First-principles data

With r2SCAN, we obtain for Ba$_4$Te$_3$O (space group Pm$\bar{3}$m, no. 221) a volume per atom of 39.9 Å³/atom.

With mBEEF, we obtain for zinc-blende CdSe (space group F-43m) (+2% uniaxial strain along [110]) a volume per atom of 29.5 Å³/atom. When unstrained CdSe (P63mc) is measured, the volume is 28.05 Å³/atom (diffraction).

With PET-OMat-S (machine-learned potential), we obtain for ZnTe (space group P6422) a volume per atom of 26.6 Å³/atom. Experiment gives ZnTe (F-43m) a volume of 28.22 Å³/atom (diffraction).

Calculations on Al2BP3 (space group I-4m2) with TM yield a volume per atom of 17.1 Å³/atom.

Calculations on intermetallic CoCuSn$_8$ (space group C222, no. 21) with r2SCAN yield a volume per atom of 23.0 Å³/atom.

With HSE06, we obtain for Hf2CuH2 (space group I4/mmm) (remark: doubtful: it relaxed to a cell whose proportions differ from the given one's by over 8%) a volume per atom of 12.1 Å³/atom.

With PET-MAD-S 1.6+D3(BJ) (machine-learned potential), we obtain for MoSSe (space group Cm, no. 8) a volume per atom of 19.3 Å³/atom.

With r2SCAN, we obtain for barium trisulfide (space group P$\bar{4}$2$_1$m, no. 113) (+0.5% biaxial strain in the (001) plane) a volume per atom of 25.3 Å³/atom. Experimentally, unstrained BaS3 (P21212) has a volume of 24.16 Å³/atom (diffraction).

Calculations on macedonite (PTO) (+3% biaxial strain in the (110) plane) with SCAN+rVV10 yield a volume per atom of 13.2 Å³/atom. Experimentally, unstrained PbTiO3 (P4mm) has a volume of 12.63 Å³/atom (diffraction).

With r2SCAN+D3(BJ)-ATM, we obtain for intermetallic Ti$_6$PdPt (space group Pm$\bar{3}$, no. 200) a volume per atom of 15.8 Å³/atom.

With LDA, we obtain for GeSbTe$_3$ (space group P2$_1$/m, no. 11) a volume per atom of 29.1 Å³/atom.

Calculations on P$_2$O$_2$Se (space group I4/mmm, no. 139) with BEEF-vdW yield a volume per atom of 13.1 Å³/atom.

Calculations on Al$_6$NP$_4$As (space group P3m1, no. 156) with r2SCAN yield a volume per atom of 19.1 Å³/atom.

With r2SCAN+SOC, we obtain for intermetallic W$_2$Ru$_3$Ir$_3$ (space group Amm2, no. 38) a volume per atom of 14.2 Å³/atom.

With LDA+U, we obtain for SrMoS4 (space group I41/a) a volume per atom of 24.1 Å³/atom.

With PBEsol, we obtain for Sr2AuSb (space group Fm-3m) a volume per atom of 29.3 Å³/atom.

With HSE06, we obtain for Cd3Zn3SeTe5 (space group P3m1) (+2% uniaxial strain along [0001]) a volume per atom of 31.4 Å³/atom.

With PBEsol, we obtain for indium gallium phosphide (InGa$_2$P$_3$) (space group C2/m, no. 12) a volume per atom of 21.8 Å³/atom.

With PET-OMat-S (machine-learned potential), we obtain for WPt (space group P-1) a volume per atom of 15.7 Å³/atom.

Calculations on Y$_2$AsTe (space group R3m, no. 160) with PBEsol yield a volume per atom of 26.1 Å³/atom.

Calculations on L12 PdCu$_3$ with PBEsol yield a volume per atom of 12.2 Å³/atom. Experimentally, it has a volume of 12.56 Å³/atom (diffraction).

Calculations on tantalum niobium carbide (TaNb$_2$C$_2$) (space group R$\bar{3}$m, no. 166) with BEEF-vdW yield a volume per atom of 13.0 Å³/atom.

With PBEsol, we obtain for intermetallic Hf$_2$FeCoAl$_8$ (space group I4/mmm, no. 139) a volume per atom of 15.0 Å³/atom.

With HSE06, we obtain for tungsten aluminum sulfide (WAlS$_4$) (space group C2/m, no. 12) a volume per atom of 18.9 Å³/atom.

With PBEsol, we obtain for Rb2AgF3 (space group Immm) a volume per atom of 19.1 Å³/atom.

Calculations on AgCNS (space group R3m, no. 160) (+0.5% uniaxial strain along [1-100]) with r2SCAN+SOC yield a volume per atom of 22.7 Å³/atom. When unstrained AgCNS (C2/c) is measured, the volume is 17.71 Å³/atom (diffraction).

With r2SCAN, we obtain for Pb$_2$Zn$_3$S$_2$Te$_3$ (space group R3m, no. 160) a volume per atom of 30.8 Å³/atom.

Calculations on GaAlB2N4 (space group Amm2) with PBEsol yield a volume per atom of 8.2 Å³/atom.

Calculations on Rb$_2$PdSeS (space group C2/m, no. 12) with HSE06 yield a volume per atom of 28.2 Å³/atom.

Calculations on intermetallic Ti$_3$Co$_4$Zn (space group R$\bar{3}$m, no. 166) with PBEsol yield a volume per atom of 12.2 Å³/atom.

With r2SCAN+D3(BJ), we obtain for KHg2-type SrAl$_2$ a volume per atom of 24.6 Å³/atom.

Calculations on intermetallic BaIrNiCu (space group R3m, no. 160) with mBEEF yield a volume per atom of 20.8 Å³/atom.